First-principles data

zinc-blende BeO by HSE06 => calculated band-gap energy 8.72 eV [lab value: BeO (wurtzite, P63mc): band gap 10.6 eV]
Hf₃Zn₂Sn (P4/mmm) by r2SCAN-L => calculated band-gap energy 0.00 eV
SrCuPtSn₂ (I-4m2), constrained to the SrCuPtGe₂ lattice by HSE06 => calculated band-gap energy 0.00 eV
Ti₆PdSb (Pm-3) by HSE06 => calculated band-gap energy 0.00 eV
WPt₃S₈ (P-3m1) by HSE06 => calculated band-gap energy 0.00 eV
In2Ga2PSb3 (Cm) by B1WC => calculated band-gap energy 0.57 eV
W₂Ti₂GeSi₇ (P4mm) by optB86b-vdW => calculated band-gap energy 0.00 eV
MgZn3S4 (P-4m2), on the lattice of CdZn3S4 by HSE06 => calculated band-gap energy 3.44 eV [lab value: Zn0.75Mg0.25S (alloy, P63mc): band gap 3.95 eV (film, 300 K, optical transmission)]